## lanthanum orthophosphate (LaPO4) (space group P2_1/c), Cl_O (site 2 of 4), 1 in every 16 substituted
HSE06 results
calculated widest gap near the Fermi level: 2.304 eV
calculated gap between filled and empty levels: 2.304 eV
net spin moment of the cell: 1 μB
largest spin moment on one atom: 0.145 μB
measured: undoped LaPO4 (P21/c): optical gap 8.0 eV (host exciton creation energy near 10 K)